Q: What does r²SCAN give for LiBO2 [#148]?
A: The calculated smallest direct gap is 6.26 eV.
When LiBO2 (P21/c) is measured, the optical gap is 7.56 eV (vacuum-UV transmission cutoff).

Q: What does r2SCAN+U+rVV10 give for MnCl2 (manganese chloride) [#62]?
A: The formation energy per atom is -1.63 eV atom⁻¹.
Experimentally, MnCl2 (R-3m) has a formation enthalpy of -481.4 kJ/mol, or -1.663 eV/atom (298 K, quoted from the National Bureau of Standards tables).